Within DFT-HSE06, thortveitite-type scandium pyrogermanate is found to have a computed minimum direct band gap of 6.40 eV. Within DFT-HSE06, LiScO2 (lithium scandate) in No. 141 is found to have a computed minimum direct band gap of 5.79 eV. Within r2SCAN+rVV10, RbTbTe2 in No. 166 (remark: 4f levels left out) is found to have a computed minimum direct band gap of 2.47 eV. Within DFT-HSE06, BaGa2I6 in P42/m is found to have a computed minimum direct band gap of 3.42 eV. ZnZrF6 (zinc hexafluorozirconate) in No. 148 was studied in DFT-HSE06, where its computed minimum direct band gap equals 8.67 eV. BaSn2O5 in Cmce was studied in DFT-HSE06, where its computed minimum direct band gap equals 3.33 eV, its mass density equals 6.49 g/cm^3 and its energy above the lowest-energy combination of other phases equals 106 meV atom⁻¹. Within DFT-HSE06, chalcopyrite copper gallium selenide is found to have a computed minimum direct band gap of 1.35 eV and a computed band gap with SOC of 1.29 eV. Experimentally, it has a band gap of 1.69 eV (single crystal, listed with 7.7 K photoluminescence data) and a band gap of 1.7 eV (chalcopyrite, direct). CuMg2GaSe4 in No. 121 was studied in DFT-HSE06, where its computed minimum direct band gap equals 2.21 eV. Ta2Ni3S8 in No. 55 was studied in DFT-HSE06, where its computed minimum direct band gap equals 1.18 eV and its computed band gap with SOC equals 1.03 eV. Within DFT-HSE06, Tl3SbS3 in R3m is found to have a computed minimum direct band gap of 1.94 eV and a computed band gap with SOC of 1.59 eV. Experiment gives it a band gap of 1.8 eV. Zn3MoN4 in No. 31 was studied in DFT-HSE06, where its computed minimum direct band gap equals 3.55 eV. Within r2SCAN+U, minrecordite (CaZn(CO3)2) is found to have a computed minimum direct band gap of 5.71 eV. Within DFT-HSE06, CaSn2O3 in No. 62 is found to have a computed minimum direct band gap of 2.18 eV and a computed band gap with SOC of 2.10 eV. Within HSEsol, BaCu2GeS4 in P3121 is found to have a computed minimum direct band gap of 2.52 eV, a computed band gap with SOC of 2.48 eV, a mass density of 4.58 g/cm^3 and an energy above the lowest-energy combination of other phases of -29 meV atom⁻¹. When it is measured, the band gap is 2.47 eV (powder). When BaCu2GeS4 (trigonal) is measured, the density is 4.43 g/cm³ (from lattice parameters, X-ray). Within DFT-HSE06, ZnFeSi2O6 in C2/c is found to have a computed minimum direct band gap of 2.98 eV. KTeF5 (potassium pentafluorotellurate) in No. 57 was studied in DFT-HSE06, where its computed minimum direct band gap equals 7.02 eV and its computed band gap with SOC equals 6.79 eV. Within DFT-HSE06, TaSb3O7 in No. 20 is found to have a computed minimum direct band gap of 2.25 eV. Cu2MgIn2S5 in No. 8 was studied in DFT-HSE06, where its computed minimum direct band gap equals 1.29 eV. Within DFT-HSE06, BaZr2O5 in No. 62 is found to have a computed minimum direct band gap of 5.77 eV, a mass density of 5.35 g/cm^3 and an energy above the lowest-energy combination of other phases of 68 meV atom⁻¹. GdBN2 in No. 167 was studied in DFT-HSE06, where its computed minimum direct band gap equals 3.29 eV. Gd2NBr3 in No. 2 was studied in DFT-HSE06, where its computed minimum direct band gap equals 4.28 eV. Within vdW-DF-cx, InSbO3 in No. 148 is found to have a computed minimum direct band gap of 0.99 eV. luzonite-type In0.25Ga0.75As was studied in DFT-HSE06, where its computed minimum direct band gap equals 1.00 eV and its computed band gap with SOC equals 0.88 eV. Measurements on In0.25Ga0.75As (alloy, F-43m) find a band gap of 1.18 eV (film, strained on GaAs, optical measurement). Within r2SCAN+rVV10, CuGeAsSe in Pca21 is found to have a computed minimum direct band gap of 0.16 eV. Within DFT-HSE06, CdTiO3 (cadmium titanium oxide) in No. 33 is found to have a computed minimum direct band gap of 3.98 eV. In experiments on CdTiO3 (Pnma), the band gap is 2.8 eV (powder, diffuse reflectance). Ge2P2S6 in Pc was studied in DFT-HSE06, where its computed minimum direct band gap equals 2.95 eV. In3AsTe3 in No. 8 was studied in DFT-HSE06, where its computed minimum direct band gap equals 0.45 eV. Within DFT-HSE06, Mg6SeS5 in No. 12 is found to have a computed minimum direct band gap of 3.62 eV. Within DFT-HSE06, BaSnS2 in P21/c is found to have a computed minimum direct band gap of 2.44 eV and a computed band gap with SOC of 2.31 eV. In experiments on it, the band gap is 2.4 eV (monoclinic). Within DFT-HSE06, kotoite-type magnesium orthoborate is found to have a computed minimum direct band gap of 7.62 eV. Within DFT-HSE06, cinnabar-type mercuric selenide is found to have a computed minimum direct band gap of 1.49 eV and a computed band gap with SOC of 1.40 eV. In the lab, HgSe (F-43m) shows a band gap of 0.0 eV (zero-gap material). Within DFT-HSE06, Al4Bi3As in No. 121 is found to have a computed minimum direct band gap of 0.76 eV and a computed band gap with SOC of 0.24 eV.